Simulation summary

## TiAs (Fm$\bar{3}$m)
r2SCAN results
volume per atom: 17.4 Å3/atom

## BaY$_{2}$ZnO$_{5}$(112) surface (Pnma)
r²SCAN+rVV10 results
specific surface energy: 1.39 J/m^2

## CaMg$_{4}$Ag$_{2}$ (P4$_{2}$/mnm)
r2SCAN results
net magnetic moment μ: 0.00 μB/atom

## Cd$_{2}$UO$_{5}$ (C2/c)
Boltzmann equation in r²SCAN results
Wigner coherence term as a fraction of the total lattice thermal conductivity at 300 K (r2SCAN, Boltzmann transport): 28.41 %
κ$_{L}$ anisotropy (max/min) at 300 K from the r²SCAN phonon BTE: 1.53
κ$_{lat}$ along the lowest-conductivity axis (T = 300 K, r²SCAN): 1.12 W m⁻¹ K⁻¹
mean relative phonon linewidth at 300 K (BTE, r2SCAN): 5.39 %
orientation-averaged phonon thermal conductivity at 300 K from r²SCAN Boltzmann transport calculations: 1.41 W m⁻¹ K⁻¹

## Nb$_{4}$GaC$_{2}$(20$\bar{2}$1) surface (P6$_{3}$/mmc)
r2SCAN results
specific surface energy: 2.44 J/m^2

## TlSbF6 (R-3m), (10-14) surface
r²SCAN+rVV10 results
specific surface energy: 0.23 J/m^2

## CaMnGe$_{2}$O$_{6}$ (C2/c)
r²SCAN+U, with HSE06's ε∞ results
low-frequency dielectric constant: 9.6

## SrPtAs (P2$_{1}$3)
r²SCAN+rVV10 results
shear modulus G: 26 GPa
modulus of elasticity: 70 GPa

## beta-GaSe (P63/mmc)
r²SCAN+rVV10 results
largest eigenvalue of κ$_{lat}$ (r2SCAN, phonon BTE, T = 300 K): 26.56 W m⁻¹ K⁻¹

## Ca2HgZnS4 (I-42m)
HSE06 results
calculated E$_{gap}$: 2.54 eV

## Cd$_{4}$TeSe$_{3}$ (R3m)
r²SCAN+rVV10 results
formation energy from the elements: -0.66 eV/atom

## ScInS$_{3}$ (R3c)
DD-r²SCANH with spin-orbit coupling results
DD-r²SCANH direct–fundamental gap difference E$_{g}$,dir − E$_{g}$: 0.00 eV

## monoclinic HfO$_{2}$
r²SCAN, Reuss's bound at 300 K results
Reuss bulk modulus K$_{R}$ at 300 K (r2SCAN): 203.2 GPa
observed: bulk modulus 195 GPa (X-ray diffraction under pressure)

## SiAs4Se8 (C2)
HSE06 results
calculated direct band gap: 2.57 eV

## Ag$_{2}$ZnSiS$_{4}$ (Pc)
r2SCAN results
κ$_{lat}$ along the a axis at 300 K from the phonon Boltzmann equation in r2SCAN: 0.65 W m⁻¹ K⁻¹
κ$_{ph}$(300 K) parallel to b from the Peierls–Boltzmann equation at the r²SCAN level: 0.59 W m⁻¹ K⁻¹
lattice thermal conductivity κ$_{L}$ in the c direction at 300 K from the phonon BTE with the r2SCAN functional: 0.62 W m⁻¹ K⁻¹
κ-weighted median phonon MFP (r2SCAN, BTE, 300 K): 19.0 nm
r2SCAN-BTE orientationally averaged lattice thermal conductivity at 300 K in the isotopically pure limit: 0.62 W m⁻¹ K⁻¹
4ph scattering rate Γ$_{4ph}$ normalised by the total rate for heat-carrying modes at 300 K (BTE with r2SCAN force constants): 25.1 %

## SmCuAl (P-62m), wavelength: 555, thickness: 10
PBEsol, for the best-conducting or the mean polarisation results
remark: above a zero of ε1 at 1.06 eV that is too damped to count
lowest plasmon energy ħω_p (highest-conductivity or averaged polarization): 13.66 eV

## Mn$_{4}$H$_{7}$ (P2$_{1}$/m), temperature: 300, grain: 20
Boltzmann equation in r²SCAN+rVV10 results
remark: without scattering by spins
orientation-averaged phonon thermal conductivity at 300 K from r²SCAN Boltzmann transport calculations: 3.74 W m⁻¹ K⁻¹
lattice contribution to the thermal conductivity along the least conducting axis at 300 K, calculated by solving the BTE with the r²SCAN functional: 3.32 W m⁻¹ K⁻¹
κ$_{L}$ anisotropy (max/min) at 300 K from the r²SCAN phonon BTE: 1.24
average lattice thermal conductivity at 300 K for a grain size of 20 nm (r2SCAN+rVV10): 1.89 W m⁻¹ K⁻¹

## Hf$_{2}$Mn$_{3}$Si (P6$_{3}$/mmc)
r²SCAN+DMFT at 600 K with a fixed double counting, paramagnetic, with an assumed rate for phonons results
DMFT-calculated specific electrical resistance at 600 K: 93 uOhm cm

## alpha-Zn$_{2}$V$_{2}$O$_{7}$ (C2/c)
r²SCAN+rVV10 results
max. AOFM for longitudinal acoustic waves: 26.65 10⁻¹⁵ s³/kg
max. Brillouin FOM (n⁷p²/ρv): 707.3 10⁻⁹ m² s/kg
dn_avg/dP: 19.19 10⁻³ per GPa
maximum stress-optic coefficient: 11.22 per TPa

## Sn (Fm$\bar{3}$m)
r²SCAN+rVV10 results
net magnetic moment μ: 0.00 μB/atom

## LaPtI (P$\bar{3}$m1)
AMSET (on r²SCAN's bands) results
electron drift mobility in the photodiode: 2.3 cm² V⁻¹ s⁻¹
μ$_{p}$ in the photodiode: 3.9 cm² V⁻¹ s⁻¹

## Ti$_{4}$C$_{3}$N (R$\bar{3}$m)
r2SCAN results
pressure coefficient of the highest zone-center phonon frequency: 3.06 cm⁻¹ per GPa
mode Grüneisen parameter γ$_{i}$ for the highest zone-centre optical mode: 1.12
dω/dP of the highest Raman-active mode: 3.12 cm⁻¹ per GPa
min. mode Gruneisen parameter at Γ (wavenumbers over 50 cm⁻¹): 1.12
bulk modulus from hydrostatic compression: 271 GPa
highest Γ-point phonon frequency without LO–TO splitting: 738 cm-1

## Cu$_{2}$GeTe$_{3}$ (Imm2)
r2SCAN results
photon-energy span of the hyperbolic band: 0.00 eV
CIE 1976 a,b chroma: 4
CIELAB L*: 64.4
a* value: -3
yellowness (b*): -3
total solar absorptance of a smooth, flat surface: 64 %

## VBO$_{4}$ (C222$_{1}$)
r2SCAN results
ρ: 2.53 g/cm^3
formation energy with respect to competing phases: 21 meV atom⁻¹
crystal binding energy relative to isolated atoms: 6.19 eV/atom

## CuAlTeSe (Cc), temperature: 300
Boltzmann equation in PBEsol results
directionally averaged lattice thermal conductivity κ$_{l}$ at 300 K from the phonon BTE with PBEsol force constants: 7.38 W m⁻¹ K⁻¹
lowest directional κ$_{L}$ at 300 K from the PBEsol phonon Boltzmann transport equation: 6.95 W m⁻¹ K⁻¹
lattice thermal conductivity anisotropy κ$_{max}$/κ$_{min}$ at 300 K (PBEsol, BTE): 1.13
mean frequency-normalised phonon broadening at 300 K from Boltzmann transport with the PBEsol functional: 1.41 %
relative contribution of phonon coherences to the lattice thermal conductivity at 300 K (BTE, PBEsol): 1.21 %

## TaAs$_{2}$ (C2/m)
r2SCAN results
bulk modulus: 144 GPa

## LaCrTeO$_{6}$ (P$\bar{3}$1c)
r2SCAN results
calculated E$_{gap}$: 2.74 eV

## LiGeSbTe3 (P3m1)
strained cells' stresses (r²SCAN+rVV10) results
P-wave modulus M as provided to AMSET: 67 GPa

## AgPtPS$_{2}$ (P2$_{1}$/c), element: S
the Bethe-Salpeter equation for an X-ray absorption spectrum (on r²SCAN's bands) results
remark: at one of S's 2 sites
BSE absorption cross-section at the first S K-edge peak: 0.33 Mb

## LiGeTe2 (P-1)
HSE06 results
calculated direct band gap: 1.25 eV

## CaPr$_{2}$Sn$_{2}$ (P4/mbm)
r2SCAN results
volume per atom: 31.6 Å3/atom

## Ba$_{4}$BiInO$_{8}$ (C2/m)
HSE06 results
calculated E$_{gap}$: 2.88 eV